{"formula": "cobalt boride Co₄B₃", "sg": "C2/c, #15", "case": "-0.5% uniaxial strain parallel to [001]", "xc": "PBE", "net spin moment [μB per atom]": 0.17}
{"formula": "intermetallic CoPd", "sg": "P6̄m2, #187", "xc": "PBEsol", "net spin moment [μB per atom]": 1.11, "expt.": "CoPd (phase not stated): saturation moment per atom = 1.16 μB"}
{"formula": "lithium cobalt osmium oxide LiCoOsO₄", "sg": "P4₁22, #91", "xc": "r2SCAN", "net spin moment [μB per atom]": 0.44}
{"formula": "copper zinc sulfide CuZnS₂", "sg": "P6̄m2, #187", "xc": "PBE+D3(BJ)", "remark": "doubtful", "net spin moment [μB per atom]": 0.11}
{"formula": "cesium holmium bromide Cs₃HoBr₆", "sg": "Fm3̄m, #225", "case": "under an applied pressure of 1.5 GPa", "xc": "PBEsol", "net spin moment [μB per atom]": 0.40}
{"formula": "chromium selenide CrSe₂", "case": "sheet", "xc": "HSE06", "remark": "not the ground state", "net spin moment [μB per atom]": 0.75}
{"formula": "manganese sulfide MnS₂", "sg": "Fd3̄m, #227", "xc": "PBEsol", "net spin moment [μB per atom]": 0.93}
{"formula": "copper iron vanadium oxide Cu₂Fe₄V₆O₁₇", "sg": "Cm, #8", "xc": "r2SCAN", "net spin moment [μB per atom]": 0.77}
{"formula": "CrGeTe3", "sg": "R-3", "xc": "rev-vdW-DF2", "net spin moment [μB per atom]": 0.60, "expt.": "saturation moment per atom = 0.6 μB (layered van der Waals honeycomb, single crystal, 2 K, isothermal magnetization)"}
{"formula": "intermetallic Co₁₅Al₄", "sg": "P4/mmm, #123", "case": "-2% (001) biaxial strain", "xc": "PBEsol", "net spin moment [μB per atom]": 1.10}
{"formula": "cesium manganese chloride Cs₂MnCl₆", "sg": "Fm3̄m, #225", "xc": "LDA", "net spin moment [μB per atom]": 0.33}
{"formula": "LiBaPrTeO6", "sg": "F-43m", "xc": "LDA+U", "remark": "doubtful", "net spin moment [μB per atom]": 0.20}